Relaxed structures from a DFT study of Ir on W's site in WO3 (P21/c)

They can include metastable forms and reference structures, such as a clean host or a free molecule. Learned potentials proposed many of the starting structures, and made any amorphous part.

A periodic cell (IrO48W15, charge -3), relaxed in r2SCAN with forces of up to 0.18 eV/Å left:
64
Lattice="0 -10.3897 0 10.5708 0 0.0118 5.0934 -5.1948 7.7434" pbc="T T T"
O 4.033 -6.767 0.018
O 9.183 -6.755 0.021
O 3.962 -1.625 0.03
O 9.265 -1.641 0.029
O 7.69 -10.593 1.655
O 10.313 -10.276 1.708
O 5.062 -10.191 1.689
W 6.572 -9.121 1.653
O 2.414 -5.386 1.66
O 10.319 -4.999 1.692
W 1.283 -3.928 1.654
O 2.473 -10.617 1.752
Ir 1.283 -9.09 1.82
O 7.664 -5.406 1.815
O 5.024 -4.985 1.802
W 6.562 -3.886 1.776
W 9.258 -11.668 2.15
O 2.817 -7.938 2.108
O 10.656 -7.592 2.079
W 3.867 -11.686 2.165
O 8.048 -8.009 2.167
O 5.464 -7.596 2.179
W 3.938 -6.538 2.195
W 9.218 -6.518 2.178
O 2.778 -2.829 2.178
O 8.071 -2.807 2.154
O 10.729 -2.453 2.193
O 5.444 -2.388 2.152
O 6.516 -9.438 3.83
O 11.8 -9.3 3.835
O 11.795 -4.266 3.84
O 3.912 -11.374 3.924
O 9.14 -11.374 3.901
O 3.831 -6.203 3.946
O 9.224 -6.215 3.935
O 6.506 -4.133 3.946
O 10.167 -13.25 5.548
O 12.837 -12.768 5.52
W 6.454 -8.994 5.532
O 4.881 -8.056 5.54
O 7.564 -7.573 5.531
W 11.735 -3.805 5.538
O 4.841 -13.225 5.621
O 7.575 -12.72 5.61
W 11.747 -9.038 5.589
O 10.163 -8.063 5.627
O 12.826 -7.568 5.644
W 6.455 -14.201 5.749
W 9.1 -11.615 6.037
W 14.448 -11.628 6.035
O 10.665 -10.65 5.966
O 13.257 -10.194 5.987
W 9.166 -6.428 6.048
W 14.396 -6.419 6.047
O 5.362 -5.464 6.023
O 8.019 -5.02 6.012
O 5.384 -10.612 6.063
O 7.99 -10.156 6.053
O 10.687 -5.433 6.074
O 13.267 -4.977 6.068
O 6.425 -14.05 7.615
O 11.687 -13.935 7.672
O 11.681 -8.861 7.738
O 6.399 -8.748 7.671

A periodic cell (IrO48W15, charge -1, atomic moments summing to 1.8 μB), relaxed in r2SCAN with forces of up to 0.34 eV/Å left:
64
Lattice="0 -10.3897 0 10.5708 0 0.0118 5.0934 -5.1948 7.7434" pbc="T T T"
O 1.327 -8.771 0.018
O 4.015 -6.789 0.038
O 9.212 -6.79 0.039
O 3.967 -1.646 0.028
O 9.259 -1.64 0.033
O 2.449 -10.613 1.715
O 7.708 -10.578 1.675
O 10.319 -10.254 1.726
O 5.063 -10.206 1.688
W 6.559 -9.135 1.659
O 2.427 -5.374 1.675
O 7.68 -5.366 1.722
O 5.045 -4.982 1.728
O 10.318 -5.011 1.692
W 1.268 -3.946 1.657
W 6.559 -3.884 1.665
Ir 1.287 -9.084 1.801
O 8.053 -2.784 2.145
O 5.434 -2.393 2.14
W 3.869 -11.709 2.183
W 9.253 -11.69 2.182
O 8.028 -7.977 2.188
O 2.816 -7.94 2.178
O 5.457 -7.593 2.178
O 10.657 -7.592 2.163
W 3.954 -6.525 2.21
W 9.193 -6.522 2.208
O 2.769 -2.816 2.187
O 10.716 -2.452 2.197
O 6.503 -9.437 3.833
O 11.802 -9.383 3.807
O 11.786 -4.262 3.843
O 3.905 -11.386 3.921
O 9.141 -11.386 3.923
O 3.897 -6.151 3.94
O 9.163 -6.154 3.938
O 6.506 -4.191 3.867
O 12.87 -12.797 5.534
W 6.451 -9.005 5.532
W 11.755 -9.012 5.546
O 4.898 -8.028 5.548
O 7.585 -7.597 5.537
W 11.734 -3.813 5.537
O 4.9 -13.233 5.625
O 10.18 -13.231 5.558
O 7.578 -12.789 5.616
O 10.188 -8.034 5.566
O 12.866 -7.588 5.566
W 6.467 -3.834 5.578
O 10.654 -10.614 6.008
O 13.242 -10.212 6.004
W 9.132 -11.608 6.065
W 14.429 -11.626 6.067
O 5.358 -10.608 6.065
O 7.963 -10.207 6.051
W 9.145 -6.43 6.067
W 14.421 -6.41 6.074
O 5.373 -5.416 6.086
O 10.651 -5.42 6.073
O 7.963 -5.021 6.069
O 13.25 -5.014 6.066
O 11.692 -13.951 7.68
O 6.4 -8.764 7.678
O 11.686 -8.788 7.66

A periodic cell (IrO48W15, charge +1, atomic moments summing to 1.8 μB), relaxed in r2SCAN with forces of up to 0.47 eV/Å left:
64
Lattice="0 -10.3897 0 10.5708 0 0.0118 5.0934 -5.1948 7.7434" pbc="T T T"
O 1.334 -8.714 0.044
O 3.986 -1.643 0.038
O 3.957 -6.83 0.056
O 9.254 -6.808 0.058
O 9.274 -1.588 0.082
O 2.408 -10.598 1.645
O 7.735 -10.552 1.697
O 5.031 -10.191 1.672
W 6.535 -9.163 1.658
O 2.41 -5.393 1.696
O 7.691 -5.359 1.688
O 5.01 -4.985 1.69
O 10.301 -4.981 1.69
W 1.245 -3.971 1.655
W 6.53 -3.955 1.652
O 10.331 -10.122 1.765
Ir 1.28 -9.109 1.784
W 3.924 -11.774 2.19
W 9.2 -11.781 2.211
O 2.786 -8.023 2.198
O 8.047 -7.963 2.195
O 5.447 -7.576 2.164
O 10.737 -7.559 2.19
W 9.196 -6.558 2.21
W 3.942 -6.534 2.194
O 2.787 -2.803 2.176
O 8.067 -2.796 2.197
O 5.474 -2.38 2.172
O 10.756 -2.364 2.168
O 6.482 -9.416 3.818
O 11.816 -9.434 3.808
O 6.491 -4.237 3.814
O 11.772 -4.223 3.824
O 3.881 -11.373 3.9
O 9.174 -11.358 3.92
O 3.885 -6.177 3.91
O 9.156 -6.148 3.92
O 12.895 -12.813 5.545
W 6.451 -9.002 5.523
W 11.752 -9.007 5.543
O 10.211 -8.018 5.549
O 7.604 -7.612 5.536
W 6.469 -3.834 5.513
W 11.733 -3.805 5.528
O 4.929 -13.226 5.603
O 10.195 -13.204 5.568
O 7.601 -12.816 5.556
O 4.909 -8.006 5.577
O 12.891 -7.614 5.561
O 5.345 -10.597 6.049
O 7.942 -10.231 6.045
O 13.226 -10.232 6.045
W 9.131 -11.607 6.087
W 14.422 -11.616 6.088
O 10.633 -10.592 6.067
W 9.136 -6.417 6.076
W 14.427 -6.406 6.105
O 5.362 -5.393 6.082
O 10.634 -5.402 6.06
O 7.94 -5.03 6.08
O 13.236 -5.037 6.051
O 11.696 -13.964 7.693
O 6.411 -8.776 7.689
O 11.684 -8.766 7.679

A periodic cell (IrO48W15, charge +3), relaxed in r2SCAN with forces of up to 0.78 eV/Å left:
64
Lattice="0 -10.3897 0 10.5708 0 0.0118 5.0934 -5.1948 7.7434" pbc="T T T"
O 1.338 -8.711 0.09
O 3.907 -6.836 0.068
O 9.348 -6.831 0.1
O 3.999 -1.599 0.089
O 9.219 -1.592 0.094
O 7.703 -10.586 1.747
O 2.334 -10.545 1.724
O 4.97 -10.17 1.709
O 10.334 -10.107 1.732
W 6.496 -9.173 1.675
O 7.683 -5.417 1.694
O 5.013 -4.973 1.663
O 10.311 -4.996 1.728
W 1.227 -3.952 1.671
W 6.524 -3.972 1.667
Ir 1.251 -9.088 1.82
O 2.419 -5.394 1.755
O 5.468 -7.554 2.124
O 2.807 -2.791 2.148
O 10.778 -2.315 2.104
W 3.981 -11.814 2.218
W 9.142 -11.805 2.209
O 2.781 -8.047 2.204
O 8.102 -8.015 2.172
O 10.811 -7.591 2.219
W 3.935 -6.518 2.187
W 9.13 -6.535 2.196
O 8.095 -2.862 2.248
O 5.524 -2.378 2.228
O 11.781 -9.464 3.822
O 6.47 -9.375 3.811
O 6.476 -4.292 3.8
O 11.767 -4.156 3.815
O 3.851 -11.392 3.916
O 9.205 -11.374 3.913
O 3.923 -6.2 3.904
O 9.149 -6.199 3.912
O 7.599 -12.842 5.531
W 6.453 -8.999 5.525
O 12.905 -7.652 5.533
W 6.472 -3.856 5.487
W 11.728 -3.802 5.534
O 4.938 -13.234 5.605
O 10.193 -13.204 5.598
O 12.904 -12.826 5.611
W 11.762 -9.027 5.573
O 4.918 -7.999 5.61
O 10.226 -8.024 5.602
O 7.618 -7.619 5.574
O 5.34 -10.601 6.021
O 7.928 -10.25 6.019
O 10.623 -5.406 6.035
O 13.22 -5.064 6.02
W 9.119 -11.615 6.095
W 14.438 -11.636 6.113
O 10.616 -10.593 6.111
O 13.217 -10.265 6.096
W 9.139 -6.43 6.111
W 14.424 -6.408 6.121
O 5.353 -5.384 6.131
O 7.926 -5.042 6.093
O 11.686 -14.023 7.709
O 6.411 -8.824 7.697
O 11.72 -8.758 7.712

A periodic cell (IrO48W15, charge -2, atomic moments summing to 0.9 μB), relaxed in r2SCAN with forces of up to 0.41 eV/Å left:
64
Lattice="0 -10.3897 0 10.5708 0 0.0118 5.0934 -5.1948 7.7434" pbc="T T T"
O 4.042 -6.767 0.042
O 9.181 -6.747 0.02
O 3.971 -1.631 0.022
O 9.279 -1.623 0.043
O 2.465 -10.629 1.717
O 7.703 -10.585 1.664
O 5.072 -10.199 1.69
W 6.572 -9.118 1.658
O 2.408 -5.385 1.665
O 10.309 -4.988 1.696
W 1.278 -3.928 1.659
W 6.55 -3.89 1.727
O 10.322 -10.251 1.756
Ir 1.282 -9.092 1.798
O 7.655 -5.38 1.793
O 5.019 -4.985 1.793
O 2.81 -7.956 2.124
O 10.653 -7.582 2.065
O 8.068 -2.792 2.145
O 5.441 -2.39 2.14
W 3.866 -11.688 2.156
W 9.244 -11.687 2.182
O 8.04 -7.992 2.162
O 5.452 -7.597 2.187
W 3.938 -6.532 2.205
W 9.216 -6.515 2.182
O 2.778 -2.828 2.17
O 10.722 -2.441 2.203
O 6.515 -9.434 3.833
O 11.804 -9.326 3.815
O 11.79 -4.26 3.84
O 3.921 -11.392 3.913
O 9.118 -11.385 3.924
O 3.836 -6.194 3.943
O 9.214 -6.207 3.934
O 6.511 -4.135 3.929
O 12.849 -12.779 5.524
W 6.45 -8.997 5.532
O 4.885 -8.042 5.546
O 7.573 -7.585 5.536
W 11.731 -3.805 5.535
O 4.862 -13.233 5.632
O 10.169 -13.239 5.555
W 11.758 -9.036 5.563
O 10.175 -8.062 5.608
O 12.843 -7.577 5.632
O 7.578 -12.752 5.655
W 6.466 -3.822 5.684
W 14.448 -11.632 6.034
O 10.666 -10.638 5.977
O 13.256 -10.201 5.968
W 9.171 -6.437 6.047
O 5.369 -5.448 6.032
O 8.001 -5.027 6.009
W 9.116 -11.606 6.063
O 5.379 -10.611 6.058
O 7.982 -10.177 6.063
W 14.402 -6.414 6.071
O 10.68 -5.429 6.067
O 13.264 -4.989 6.071
O 6.421 -14.041 7.674
O 11.686 -13.941 7.675
O 11.68 -8.852 7.705
O 6.393 -8.753 7.676

A periodic cell (IrO48W15, atomic moments summing to 2.7 μB), relaxed in r2SCAN with forces of up to 0.38 eV/Å left:
64
Lattice="0 -10.3897 0 10.5708 0 0.0118 5.0934 -5.1948 7.7434" pbc="T T T"
O 1.323 -8.768 0.021
O 4.009 -6.791 0.048
O 9.228 -6.794 0.05
O 3.975 -1.638 0.038
O 9.261 -1.628 0.044
O 2.428 -10.593 1.701
O 7.709 -10.575 1.676
O 5.037 -10.191 1.688
O 10.316 -10.211 1.716
W 6.552 -9.144 1.661
O 2.423 -5.375 1.683
O 7.687 -5.377 1.725
O 5.036 -4.982 1.732
O 10.311 -5.001 1.7
W 1.261 -3.954 1.657
W 6.557 -3.904 1.671
Ir 1.277 -9.101 1.808
O 5.455 -2.386 2.146
W 3.903 -11.73 2.186
W 9.235 -11.718 2.187
O 2.799 -7.963 2.17
O 8.047 -7.983 2.183
O 5.454 -7.587 2.184
O 10.702 -7.585 2.166
W 3.956 -6.523 2.203
W 9.189 -6.529 2.205
O 2.774 -2.795 2.174
O 8.063 -2.792 2.151
O 10.735 -2.406 2.182
O 6.499 -9.432 3.824
O 11.8 -9.403 3.813
O 11.783 -4.241 3.831
O 3.906 -11.386 3.912
O 9.134 -11.386 3.913
O 3.886 -6.157 3.927
O 9.166 -6.161 3.927
O 6.507 -4.197 3.85
O 12.877 -12.8 5.54
W 6.45 -9.002 5.524
W 11.757 -9.018 5.547
O 7.592 -7.603 5.539
W 11.732 -3.807 5.53
O 4.907 -13.231 5.619
O 10.183 -13.223 5.559
O 7.582 -12.798 5.61
O 4.902 -8.021 5.551
O 10.196 -8.029 5.572
O 12.871 -7.599 5.57
W 6.469 -3.838 5.561
O 10.645 -10.61 6.016
O 13.238 -10.221 6.011
W 9.126 -11.607 6.076
W 14.433 -11.629 6.078
O 5.354 -10.603 6.06
O 7.955 -10.213 6.051
W 9.148 -6.431 6.073
W 14.417 -6.407 6.081
O 5.366 -5.41 6.077
O 10.645 -5.413 6.067
O 7.956 -5.028 6.064
O 13.242 -5.019 6.061
O 11.687 -13.952 7.691
O 6.399 -8.767 7.686
O 11.688 -8.795 7.676

A periodic cell (IrO48W15, charge +2, atomic moments summing to 0.9 μB), relaxed in r2SCAN with forces of up to 0.51 eV/Å left:
64
Lattice="0 -10.3897 0 10.5708 0 0.0118 5.0934 -5.1948 7.7434" pbc="T T T"
O 1.327 -8.704 0.04
O 3.994 -1.627 0.046
O 3.95 -6.82 0.053
O 9.279 -6.807 0.056
O 9.273 -1.563 0.088
O 2.37 -10.581 1.613
W 6.545 -3.975 1.648
O 7.725 -10.556 1.702
O 4.991 -10.172 1.669
W 6.512 -9.173 1.657
O 2.398 -5.4 1.702
O 7.686 -5.39 1.675
O 5.002 -4.969 1.688
O 10.289 -4.968 1.69
W 1.23 -3.967 1.651
O 10.354 -10.104 1.774
Ir 1.285 -9.102 1.782
O 2.783 -8.044 2.147
O 10.774 -2.322 2.143
W 3.961 -11.806 2.187
W 9.174 -11.795 2.202
O 8.075 -7.983 2.178
O 5.449 -7.562 2.152
O 10.775 -7.56 2.167
W 9.19 -6.563 2.192
W 3.952 -6.505 2.171
O 2.797 -2.798 2.154
O 8.086 -2.827 2.197
O 5.506 -2.374 2.18
O 6.474 -9.398 3.803
O 11.828 -9.427 3.799
O 6.497 -4.246 3.792
O 11.767 -4.194 3.807
O 3.873 -11.379 3.885
O 9.169 -11.366 3.907
O 3.873 -6.193 3.891
O 9.163 -6.169 3.901
O 7.601 -12.818 5.545
W 6.448 -8.991 5.512
W 11.76 -9.006 5.538
O 7.609 -7.61 5.536
W 6.473 -3.834 5.489
W 11.73 -3.795 5.517
O 4.935 -13.223 5.588
O 10.193 -13.198 5.569
O 12.896 -12.81 5.554
O 4.91 -7.994 5.58
O 10.219 -8.015 5.554
O 12.895 -7.613 5.568
O 5.345 -10.592 6.027
O 7.938 -10.229 6.031
O 13.226 -10.234 6.041
O 10.632 -5.398 6.044
O 13.233 -5.034 6.036
W 9.127 -11.597 6.079
W 14.428 -11.616 6.081
O 10.631 -10.587 6.058
W 9.141 -6.417 6.076
W 14.424 -6.396 6.105
O 5.36 -5.384 6.071
O 7.938 -5.031 6.07
O 11.687 -13.974 7.696
O 6.405 -8.783 7.685
O 11.692 -8.775 7.684

A periodic cell (IrO120W39, charge -3), relaxed in r2SCAN with forces of up to 0.14 eV/Å left:
160
Lattice="5.0934 -10.3897 7.7434 -10.3788 -5.1948 -7.7494 5.4774 -10.3897 -7.7316" pbc="T T T"
Ir -3.613 -14.276 -13.635
O -3.67 -14.5 -11.626
O -6.3 -11.36 -11.55
O -1.009 -16.576 -11.547
O 0.005 -18.4 -9.887
O -2.604 -17.968 -9.942
W -3.736 -14.183 -9.886
W 1.535 -14.183 -9.93
O -5.278 -13.196 -9.851
O -0.004 -13.201 -9.902
O -2.601 -12.763 -9.838
W -1.056 -21.975 -9.409
O -2.231 -20.556 -9.44
W -1.06 -16.786 -9.42
O -4.809 -15.797 -9.449
O 0.468 -15.798 -9.421
O -2.213 -15.374 -9.438
W -6.351 -11.588 -9.412
W -1.059 -11.575 -9.401
O -4.817 -10.595 -9.422
O -7.512 -10.179 -9.436
O -2.208 -10.169 -9.433
O 1.53 -19.131 -7.781
O 1.505 -13.951 -7.788
O -3.768 -8.743 -7.802
O -1.166 -22.343 -7.695
O -1.136 -17.169 -7.703
O -3.774 -14 -7.682
O -6.428 -11.983 -7.699
O -1.118 -11.96 -7.686
O 4.144 -12.006 -7.692
O -6.416 -6.825 -7.697
W 1.469 -19.525 -6.067
O 5.211 -15.392 -6.063
W 1.51 -14.271 -6.053
O -5.359 -10.171 -6.076
W -3.885 -9.08 -6.074
W 1.466 -9.118 -6.076
O -5.319 -5.001 -6.054
O 2.617 -20.948 -6.038
O -0.058 -20.546 -6.048
O 2.6 -15.769 -6.028
O -0.058 -15.357 -6.011
O 2.587 -10.564 -6.047
O -2.672 -10.517 -6.014
O 5.222 -10.252 -5.993
O -0.064 -10.135 -6.043
O -7.923 -5.429 -5.991
O -2.673 -15.75 -5.948
W -3.836 -14.341 -5.929
O 3.021 -23.525 -5.607
O 0.295 -23.153 -5.615
O -2.299 -18.33 -5.568
O 0.385 -17.959 -5.572
O 2.943 -13.174 -5.575
O 5.622 -12.829 -5.554
O 0.332 -12.75 -5.576
W 4.174 -11.648 -5.563
O 2.944 -7.953 -5.567
O -4.914 -7.586 -5.585
O 0.357 -7.549 -5.568
W -6.552 -6.513 -5.562
W -1.152 -22.113 -5.544
O 2.985 -18.365 -5.535
W -1.117 -16.896 -5.526
W 4.117 -16.921 -5.524
O -2.319 -13.117 -5.521
O -4.94 -12.732 -5.545
W -6.463 -11.724 -5.537
W -1.187 -11.691 -5.526
O -7.598 -8.035 -5.55
O -2.309 -7.941 -5.54
W -1.166 -6.529 -5.525
O 1.409 -19.797 -3.909
O 1.405 -14.587 -3.895
O 6.673 -14.618 -3.9
O -3.893 -9.399 -3.907
O 1.409 -9.383 -3.918
O -3.882 -4.204 -3.911
O 4.07 -21.756 -3.798
O -1.158 -16.573 -3.798
O 4.084 -16.536 -3.808
O -3.878 -14.512 -3.81
O 4.063 -11.376 -3.81
O -6.513 -11.306 -3.826
O -1.187 -11.308 -3.805
O -1.203 -6.133 -3.808
W 1.351 -19.38 -2.199
W 6.643 -19.375 -2.194
O -0.185 -18.409 -2.177
O 5.096 -18.392 -2.169
O -2.791 -17.97 -2.188
O 2.498 -17.969 -2.191
O 7.771 -17.956 -2.183
W 1.344 -14.186 -2.188
W 6.643 -14.192 -2.196
O -5.512 -13.158 -2.157
O -0.185 -13.19 -2.166
O 5.095 -13.203 -2.163
O 2.494 -12.783 -2.16
W -3.929 -8.985 -2.203
W 1.346 -8.992 -2.207
O -0.187 -7.994 -2.177
O -2.792 -7.57 -2.203
O 2.501 -7.582 -2.181
W 1.353 -3.789 -2.198
O -0.2 -2.823 -2.176
O -2.805 -2.394 -2.185
O -2.764 -12.716 -2.14
W -3.938 -14.129 -1.989
O 5.571 -20.979 -1.675
O 8.159 -20.569 -1.687
W -1.245 -16.781 -1.664
W 4.031 -16.786 -1.655
O -5.025 -15.824 -1.715
O 0.298 -15.803 -1.663
O 5.557 -15.794 -1.664
O -2.366 -15.388 -1.711
O 2.881 -15.38 -1.683
W -1.259 -11.574 -1.67
W 4.033 -11.592 -1.682
O -5.008 -10.582 -1.673
O 0.299 -10.582 -1.698
O -2.393 -10.15 -1.681
O 2.884 -10.18 -1.707
W -1.255 -6.388 -1.663
O 0.273 -5.4 -1.669
O -2.413 -4.987 -1.682
O 6.607 -19.128 -0.053
O -3.96 -14.02 -0.123
O 1.311 -3.552 -0.051
O 1.313 -13.948 -0.046
O 6.607 -13.929 -0.045
O 3.978 -11.967 0.041
O -1.268 -11.946 0.05
O 1.322 -8.745 -0.049
O -1.331 -6.817 0.04
O 3.965 -17.191 0.054
O 2.438 -15.74 1.7
O 7.693 -15.736 1.715
O 5.04 -15.339 1.698
W 1.247 -14.336 1.672
W 6.564 -14.311 1.674
O 2.413 -10.558 1.693
O -0.251 -10.147 1.71
W 1.263 -9.13 1.669
O 2.394 -5.39 1.689
W 1.252 -3.94 1.666
O 5.01 -10.153 1.774
O 2.795 -13.166 2.176
O 0.201 -12.766 2.179
O 5.46 -12.741 2.184
W -1.345 -11.742 2.198
W 3.923 -11.741 2.212
O 2.782 -7.968 2.203
O 0.17 -7.565 2.175
O 6.498 -14.583 3.836
O 1.22 -9.395 3.828
O 3.845 -11.373 3.93
W 3.841 -11.591 6.07

A periodic cell (IrO120W39, charge -1, atomic moments summing to 1.8 μB), relaxed in r2SCAN with forces of up to 0.10 eV/Å left:
160
Lattice="5.0934 -10.3897 7.7434 -10.3788 -5.1948 -7.7494 5.4774 -10.3897 -7.7316" pbc="T T T"
Ir -3.618 -14.292 -13.672
O -3.686 -14.604 -11.685
O -1.027 -16.571 -11.57
O -6.32 -11.343 -11.559
O 0.011 -18.395 -9.894
O -2.588 -17.991 -9.944
W -3.738 -14.187 -9.948
W 1.546 -14.188 -9.944
O -5.263 -13.194 -9.941
O 0.016 -13.192 -9.914
O -2.588 -12.79 -9.949
O -2.221 -15.386 -9.465
O -2.219 -10.19 -9.457
W -1.058 -21.984 -9.394
O -2.219 -20.587 -9.432
W -1.059 -16.79 -9.417
O -4.812 -15.79 -9.448
O 0.463 -15.792 -9.443
W -6.353 -11.588 -9.419
W -1.057 -11.586 -9.41
O -4.824 -10.595 -9.428
O -7.508 -10.188 -9.432
O 1.522 -19.152 -7.78
O -3.773 -13.958 -7.829
O 1.516 -13.953 -7.8
O -3.782 -8.757 -7.809
O -1.142 -22.386 -7.685
O -1.133 -17.165 -7.703
O -6.422 -12.021 -7.718
O -1.16 -11.987 -7.706
O 4.138 -12.029 -7.7
O -6.415 -6.837 -7.712
W 1.459 -19.549 -6.069
O 5.215 -15.405 -6.067
W -3.838 -14.335 -6.105
W 1.496 -14.302 -6.074
O -5.375 -10.183 -6.077
O 5.204 -10.248 -6.054
W 1.45 -9.153 -6.075
W -3.89 -9.108 -6.085
O -5.33 -4.998 -6.066
O 2.615 -20.958 -6.031
O -0.063 -20.567 -6.047
O 2.611 -15.761 -6.039
O -2.666 -15.723 -6.043
O -0.048 -15.36 -6.025
O 2.587 -10.568 -6.035
O -2.684 -10.52 -6.018
O -0.086 -10.161 -6.049
O -7.946 -5.455 -6.049
O 0.307 -23.167 -5.551
O -2.315 -18.317 -5.573
O 0.363 -17.965 -5.565
O 2.942 -13.151 -5.577
O -2.358 -13.13 -5.566
O -4.935 -12.769 -5.599
O 0.316 -12.762 -5.589
O -4.933 -7.581 -5.606
O 0.344 -7.571 -5.567
W -6.548 -6.542 -5.562
O 3.019 -23.554 -5.546
W -1.175 -22.132 -5.533
O 2.962 -18.361 -5.539
W -1.133 -16.915 -5.534
W 4.116 -16.943 -5.525
O 5.628 -12.839 -5.545
W -6.463 -11.75 -5.541
W -1.193 -11.72 -5.531
W 4.175 -11.688 -5.547
O -7.59 -8.057 -5.543
O 2.926 -7.95 -5.549
O -2.335 -7.941 -5.544
W -1.171 -6.555 -5.525
O 1.399 -19.797 -3.913
O -3.893 -14.591 -3.91
O 1.407 -14.585 -3.904
O 6.677 -14.641 -3.897
O -3.908 -9.404 -3.913
O 1.391 -9.406 -3.914
O -3.876 -4.209 -3.921
O 4.099 -21.742 -3.814
O -1.206 -16.538 -3.814
O 4.082 -16.547 -3.812
O -6.481 -11.369 -3.824
O -1.222 -11.362 -3.807
O 4.089 -11.364 -3.817
O -1.204 -6.146 -3.812
W 1.354 -19.383 -2.204
W 6.638 -19.381 -2.196
O -0.182 -18.387 -2.193
O 5.108 -18.387 -2.169
O -2.782 -17.981 -2.195
O 2.505 -17.981 -2.191
O 7.8 -17.988 -2.184
W -3.93 -14.211 -2.203
W 1.354 -14.183 -2.199
W 6.637 -14.195 -2.199
O -0.181 -13.192 -2.17
O 5.105 -13.2 -2.173
O -2.78 -12.804 -2.156
O 2.506 -12.782 -2.174
W -3.932 -8.995 -2.209
W 1.352 -8.995 -2.209
O -0.175 -7.996 -2.175
O -2.777 -7.597 -2.202
O 2.507 -7.595 -2.196
W 1.353 -3.797 -2.206
O -0.177 -2.802 -2.181
O -2.776 -2.398 -2.211
O -5.454 -13.204 -2.135
O 5.562 -20.983 -1.665
O 8.157 -20.585 -1.68
W -1.247 -16.794 -1.669
W 4.031 -16.785 -1.654
O -5.012 -15.788 -1.656
O 0.269 -15.787 -1.671
O 5.556 -15.79 -1.654
O -2.421 -15.394 -1.677
O 2.871 -15.386 -1.688
W -1.253 -11.594 -1.663
W 4.036 -11.593 -1.671
O -5.012 -10.599 -1.675
O 0.273 -10.593 -1.678
O -2.416 -10.198 -1.693
O 2.879 -10.19 -1.702
W -1.254 -6.396 -1.666
O 0.271 -5.397 -1.672
O -2.415 -4.998 -1.692
O 6.611 -13.937 -0.051
O 6.606 -19.148 -0.046
O -3.944 -13.948 0.034
O 1.32 -13.947 -0.048
O 3.979 -11.984 0.043
O 1.329 -8.755 -0.048
O -1.333 -6.823 0.036
O 1.327 -3.565 -0.042
O 3.954 -17.197 0.051
O -1.309 -11.996 0.05
O 2.443 -15.736 1.694
O 7.71 -15.735 1.7
O 5.042 -15.353 1.692
W 1.244 -14.357 1.663
W 6.55 -14.329 1.664
O 2.42 -10.565 1.695
O -0.257 -10.174 1.682
O 5.028 -10.159 1.681
W 1.264 -9.15 1.664
O 2.397 -5.423 1.691
W 1.255 -3.971 1.667
O 2.8 -13.157 2.195
O 0.207 -12.764 2.175
O 5.469 -12.748 2.178
W -1.333 -11.752 2.201
W 3.93 -11.753 2.212
O 2.779 -7.989 2.202
O 0.162 -7.587 2.172
O 6.505 -14.591 3.83
O 1.208 -9.412 3.83
O 3.899 -11.338 3.924
W 3.834 -11.596 6.077
